DFT results

Experimentally, unstrained WSe2 (P63/mmc) has a volume of 20.15 Å³/atom (diffraction). At the SevenNet-l3i5+D3(BJ) (machine-learned potential) level, 2H-tungsten(IV) selenide (uniaxial strain ∥ [1-100]: -1%) shows a mean atomic volume of 19.9 Å³/atom.

According to MACE-MPA-0 (machine-learned potential), Fe<sub>3</sub>PdN in Pm-3m (-1.5% isotropic strain within the (001) plane) has a mean atomic volume of 11.1 Å³/atom.

At the r2SCAN level, CsTlIBr in P4/mmm shows a harmonic average of the effective mass of holes over crystal directions of 0.613 m_e.

At the SevenNet-l3i5 (machine-learned potential) level, Co<sub>6</sub>PtNi in P-6m2 (remark: without LO-TO splitting) shows an ω<sub>max</sub>(Γ) of 277 cm^-1.